- rhodium oxyhydroxide (space group R3m, no. 160): r2SCAN+D4, harmonic r2SCAN wavenumber of the lowest Γ-point optical phonon (negative when imaginary) 504 cm⁻¹, maximum Γ-point phonon frequency ω_max (r²SCAN, no non-analytic term correction) 1682 cm⁻¹, lowest r2SCAN phonon frequency at zone-boundary points q = G/2 (negative if imaginary) 43 cm⁻¹, phonon ω_min (r2SCAN, negative if imaginary, else 0) 0 cm⁻¹, highest frequency in the r²SCAN phonon dispersion 2364 cm⁻¹, mean phonon wavenumber at the r²SCAN level 681 cm⁻¹
- TlRa2PaO6 (space group R-3): r2SCAN, harmonic r2SCAN wavenumber of the lowest Γ-point optical phonon (negative when imaginary) 8 cm⁻¹, maximum Γ-point phonon frequency ω_max (r²SCAN, no non-analytic term correction) 697 cm⁻¹, lowest r2SCAN phonon frequency at zone-boundary points q = G/2 (negative if imaginary) 44 cm⁻¹, phonon ω_min (r2SCAN, negative if imaginary, else 0) 0 cm⁻¹, highest frequency in the r²SCAN phonon dispersion 697 cm⁻¹, mean phonon wavenumber at the r²SCAN level 226 cm⁻¹
- double perovskite LiBa2OsO6: r2SCAN, harmonic r2SCAN wavenumber of the lowest Γ-point optical phonon (negative when imaginary) 115 cm⁻¹, maximum Γ-point phonon frequency ω_max (r²SCAN, no non-analytic term correction) 771 cm⁻¹, lowest r2SCAN phonon frequency at zone-boundary points q = G/2 (negative if imaginary) 62 cm⁻¹, phonon ω_min (r2SCAN, negative if imaginary, else 0) 0 cm⁻¹, highest frequency in the r²SCAN phonon dispersion 771 cm⁻¹, mean phonon wavenumber at the r²SCAN level 300 cm⁻¹
- ScH2(BH4) (space group Pban, no. 50): r2SCAN+rVV10, harmonic r2SCAN wavenumber of the lowest Γ-point optical phonon (negative when imaginary) 132 cm⁻¹, maximum Γ-point phonon frequency ω_max (r²SCAN, no non-analytic term correction) 2440 cm⁻¹, lowest r2SCAN phonon frequency at zone-boundary points q = G/2 (negative if imaginary) 74 cm⁻¹, phonon ω_min (r2SCAN, negative if imaginary, else 0) 0 cm⁻¹, highest frequency in the r²SCAN phonon dispersion 2462 cm⁻¹, mean phonon wavenumber at the r²SCAN level 1027 cm⁻¹
- beryllium pyrophosphate (space group C2, no. 5), element: O: r2SCAN+rVV10, harmonic r2SCAN wavenumber of the lowest Γ-point optical phonon (negative when imaginary) 155 cm⁻¹, maximum Γ-point phonon frequency ω_max (r²SCAN, no non-analytic term correction) 1226 cm⁻¹, lowest r2SCAN phonon frequency at zone-boundary points q = G/2 (negative if imaginary) 25 cm⁻¹, highest frequency in the r²SCAN phonon dispersion 1314 cm⁻¹, mean phonon wavenumber at the r²SCAN level 600 cm⁻¹, first phonon band gap edge ratio from r2SCAN (upper/lower, 1 when there is no gap) 1.06
- Ra2CeO4 (space group I4/mmm, no. 139): r2SCAN, harmonic r2SCAN wavenumber of the lowest Γ-point optical phonon (negative when imaginary) 44 cm⁻¹, maximum Γ-point phonon frequency ω_max (r²SCAN, no non-analytic term correction) 471 cm⁻¹, lowest r2SCAN phonon frequency at zone-boundary points q = G/2 (negative if imaginary) -82 cm⁻¹, phonon ω_min (r2SCAN, negative if imaginary, else 0) -82 cm⁻¹, highest frequency in the r²SCAN phonon dispersion 689 cm⁻¹
- rock salt mercuric telluride (space group Fm-3m, no. 225): r2SCAN+D4, harmonic r2SCAN wavenumber of the lowest Γ-point optical phonon (negative when imaginary) 84 cm⁻¹, maximum Γ-point phonon frequency ω_max (r²SCAN, no non-analytic term correction) 84 cm⁻¹, lowest r2SCAN phonon frequency at zone-boundary points q = G/2 (negative if imaginary) -30 cm⁻¹, phonon ω_min (r2SCAN, negative if imaginary, else 0) -31 cm⁻¹, highest frequency in the r²SCAN phonon dispersion 129 cm⁻¹ [experimental value: HgTe (zinc blende, F-43m): highest zone-centre phonon 116 cm⁻¹ (film, 1.5 K, resonant Raman scattering)]
- Tl2MgHgF6 (space group Fm-3m, no. 225): r2SCAN, harmonic r2SCAN wavenumber of the lowest Γ-point optical phonon (negative when imaginary) -27 cm⁻¹, maximum Γ-point phonon frequency ω_max (r²SCAN, no non-analytic term correction) 492 cm⁻¹, lowest r2SCAN phonon frequency at zone-boundary points q = G/2 (negative if imaginary) 17 cm⁻¹, phonon ω_min (r2SCAN, negative if imaginary, else 0) -27 cm⁻¹, highest frequency in the r²SCAN phonon dispersion 512 cm⁻¹, r2SCAN octahedral tilt mode frequency (negative if imaginary) -27 cm⁻¹